Calculated properties

Calculations on Be8Sn8BiAs12P3 (space group C2) with r2SCANh yield a ΔE$_f$ of -0.23 eV per atom.
Calculations on AgCuInGaTe4 (space group I-4) with r2SCAN yield a ΔE$_f$ of -0.36 eV per atom.
Calculations on Al$_7$C$_3$N$_3$ (space group P6$_3$mc) with PBEsol yield a ΔE$_f$ of -0.63 eV per atom.
Calculations on Ag4Cd3Sn2Se9 (space group P1) with r2SCAN+rVV10 yield a ΔE$_f$ of -0.39 eV per atom.
With r2SCAN, we obtain for MgSnTeO$_6$ (space group P-31c) a ΔE$_f$ of -1.76 eV per atom.
Calculations on Mo$_3$Pd$_{13}$ (space group Amm2) with r2SCAN yield a ΔE$_f$ of -0.05 eV per atom.
With B3LYP, we obtain for MgZn$_{15}$Ga$_8$O$_{16}$N$_8$ (space group P1) a ΔE$_f$ of -1.31 eV per atom.
Calculations on Sr$_8$Bi$_5$I (space group I-4) with r2SCAN+rVV10 yield a ΔE$_f$ of -1.25 eV per atom.
With r2SCAN+rVV10, we obtain for Mg$_3$Hg$_{12}$RuSe$_{16}$ (space group Cm) a ΔE$_f$ of -0.39 eV per atom.
Calculations on Ti$_{15}$MnSi$_{16}$ (space group Cm) with r2SCAN yield a ΔE$_f$ of -0.74 eV per atom.
With r2SCAN, we obtain for Nb$_2$Fe$_3$Co (space group P6$_3$/mmc) a ΔE$_f$ of -0.04 eV per atom.
Calculations on CaInIO$_6$ (space group P-31c) with r2SCAN yield a ΔE$_f$ of -1.55 eV per atom.
With r2SCAN+rVV10, we obtain for hcp copper (space group P6$_3$/mmc) (treated as non-magnetic) a ΔE$_f$ of 0.01 eV per atom.
Calculations on Ba$_5$P$_2$O$_2$ (space group Ima2) with r2SCAN yield a ΔE$_f$ of -1.92 eV per atom.
Calculations on YHTe (space group P-6m2) with r2SCAN yield a ΔE$_f$ of -1.34 eV per atom.
With r2SCAN, we obtain for CeHfNi$_2$ (space group Amm2) a ΔE$_f$ of -0.33 eV per atom.
With HSE06+D3, we obtain for CsPrCdTe$_3$ (space group Cmcm) a ΔE$_f$ of -1.28 eV per atom.
With r2SCAN, we obtain for EuRuIn$_5$ (space group P4/mmm) a ΔE$_f$ of -0.37 eV per atom.
With r2SCAN+U, we obtain for Mn2TeO6 (space group P42/mnm) a ΔE$_f$ of -1.66 eV per atom.
Calculations on OsAl (space group Pm-3m) with r2SCAN yield a ΔE$_f$ of -0.45 eV per atom. When OsAl (Pm-3m) is measured, the formation enthalpy is -77 kJ/mol (powder, direct synthesis calorimetry).
With r2SCAN, we obtain for DyNiSn (space group Pnma) a ΔE$_f$ of -0.71 eV per atom.
With r2SCAN+rVV10, we obtain for Bi$_4$In$_{16}$OTe$_{12}$ (space group Pm) (treated as non-magnetic) a ΔE$_f$ of -0.32 eV per atom.
Calculations on Ti$_3$InO (space group Cmcm) with r2SCAN+rVV10 yield a ΔE$_f$ of -1.31 eV per atom.
With r2SCAN+rVV10, we obtain for Mg2Pt3In (space group Cmmm) a ΔE$_f$ of -0.79 eV per atom.
Calculations on BaSnP (space group P4/nmm) with r2SCAN yield a ΔE$_f$ of -0.86 eV per atom.
With r2SCAN, we obtain for Sr$_3$Lu$_4$O$_9$ (space group R3) a ΔE$_f$ of -3.50 eV per atom.
With r2SCAN, we obtain for lithium metathiogermanate (space group Cmc2$_1$) a ΔE$_f$ of -1.03 eV per atom.
With r2SCAN, we obtain for LaYSe$_3$ (space group Pnma) a ΔE$_f$ of -2.27 eV per atom.
Calculations on ZnTi$_2$V$_2$N$_3$ (space group P6$_3$/mmc) with r2SCAN yield a ΔE$_f$ of -1.36 eV per atom.
Calculations on MnW$_7$(P$_2$O$_7$)$_8$ (space group P-1) with r2SCAN+U yield a ΔE$_f$ of -2.33 eV per atom.
Calculations on PbSnS2 (space group Pmc21) with optB86b-vdW yield a ΔE$_f$ of -0.56 eV per atom.
With BEEF-vdW, we obtain for YPdPb (space group P-62m) a ΔE$_f$ of -0.68 eV per atom.